Calculated properties

Calculations on an atomically thin sheet of IrMoS4 with DFT (LDA) yield a density of states within about 0.2 eV of the Fermi energy of 0.691 states/eV per atom and a largest atomic spin magnetic moment of 0.001 μ_B.
Calculations on BiPS4 [I-4] with PET-OMAD-S+D3(BJ) (machine-learned potential) yield a formation enthalpy of -0.35 eV atom⁻¹.
With Stillinger-Weber (force field), we obtain for an atomically thin sheet of WSSe (ε_biax = -2.4% in plane) (remark: without LO-TO splitting) a highest optical phonon frequency at Γ of 482 cm⁻¹.
With HSEsol, we obtain for Cu2GaAlO4 [Pnnm] (-4.5% biaxial strain in the (001) plane, other dimensions held) a calculated band gap of 3.64 eV. Experiment gives unstrained CuAl0.5Ga0.5O2 (alloy, R-3m) a band gap of 2.84 eV (optical absorption).
Calculations on BaSrPt2O6 [P-6m2, #187] (pressure: 5 GPa) with DFT (PBEsol) yield an atomic volume of 13.8 Å³/atom.
Calculations on ε-InSe with PBE+D3(BJ) yield an a of 4.037 Å, a unit-cell parameter c of 16.62 Å, a crystallographic density Dx of 5.487 g/cm³ and an avg. NN distance rNN of 2.662 Å. Experimentally, it has a = 4.005, c = 16.64 Å (X-ray diffraction). Experimentally, InSe (phase not stated) has a density of 5.55 g/cm³.
Calculations on willemite-II Si3N4 with PBE+D4 (remark: doubtful: it includes the strain energy of another functional's geometry) yield a formation enthalpy of -1.16 eV atom⁻¹. Measurements on Si3N4 (β, P63) find a formation enthalpy of -827.8 kJ/mol.
Calculations on Sc3GaO6 [R3, #146] (under biaxial strain of -3% in the (11-20) plane) with revTPSS yield a CBM effective mass of 1.82 m_0.
Calculations on Cs2SnBr3I3 [R3m, #160] with DFT (PBEsol) yield a hole effective mass mh* harmonically averaged over directions of 0.654 m_0.
With rev-vdW-DF2, we obtain for Ba3Ga3Si2NbO14 [P321] (+3.6% shear strain between [1-100] and [0001]) a calculated minimum vertical band gap of 3.639 eV.
With PET-OMat-S (machine-learned potential), we obtain for ordered InP0.5As0.5 [P-4m2, #115] a lowest optical phonon frequency at Γ (imaginary shown as negative) of 59.31 cm⁻¹.
Calculations on spinel CdAl2O4 with DFT (PBEsol) yield a calculated band gap of 2.74 eV.
Calculations on Hf5NbC6 [C2/m, #12] with DFT (PBE) yield an atomic volume of 12.3 Å³/atom.
With r2SCAN+D3(BJ)-ATM, we obtain for InGaS2 [R3m] a formation enthalpy of -0.76 eV atom⁻¹.
Calculations on Ni2AgCuIn2 [Amm2, #38] with MACE-MPA-0 (machine-learned potential) yield a bulk modulus K of 84 GPa.
With DFT (PBEsol), we obtain for InGaO3 II an atomic volume of 11.6 Å³/atom. In the lab, it shows a volume of 11.42 Å³/atom (diffraction).
Calculations on Pb4SiGe3 [Pm] with DFT (PBEsol) yield a density of states within about 0.2 eV of the Fermi energy of 0.359 states/eV per atom.
Calculations on TiZn [R-3m] with DFT (r2SCAN) yield a calculated band gap of 0.00 eV.
With DFT (PBEsol), we obtain for ordered AlP0.25As0.75 [R3m, #160] an a of 3.980 Å, a unit-cell parameter c of 38.99 Å, a crystallographic density Dx of 3.388 g/cm³, an avg. NN distance rNN of 2.423 Å, a shortest Al nearest-neighbour distance of 2.372 Å and a first-shell Al bond distance (max.) of 2.459 Å.
With DFT (PBE), we obtain for Pb4ZnS4Se [Cm, #8] an atomic volume of 27.7 Å³/atom.
Calculations on Au2Bi2PNCl2 [R3m] (at 1.5 GPa) with rVV10 yield an a of 3.956 Å, a unit-cell parameter c of 42.55 Å, a crystallographic density Dx of 8.013 g/cm³, an avg. NN distance rNN of 2.503 Å, a shortest Au nearest-neighbour distance of 2.286 Å and a first-shell Au bond distance (max.) of 2.460 Å.
Calculations on Ni2Cu3 [C2/m, #12] (under biaxial strain of -0.75% in the (100) plane) with EAM (force field) yield an atomic volume of 11.5 Å³/atom.
With r2SCAN+SOC, we obtain for YRu2P2 [I4/mmm, #139] (+2% strain applied along the [001] axis) a density of states within about 0.2 eV of the Fermi energy of 0.346 states/eV per atom, a strain-induced change in total energy of 3.482 meV per atom and a σ (uniaxial, tension positive) of 3.457 GPa.
Calculations on In3Cu5O4 [Pm, #6] with hybrid DFT (HSE06) (remark: doubtful: the step to a band edge, which was taken from another method's bands, may not hold here) yield a calculated band gap of 0.51 eV.